Calculated properties

Within DFT-PBE, FeAs (Pnma) (in the FeP lattice) is found to have a max. atomic spin moment ms of 0.615 Bohr magnetons. Experimentally, FeAs (Pnma) has an ordered moment of 0.5 μB (for Fe, taking the order as a simple spiral, at 4 K, by neutron diffraction, on a powder).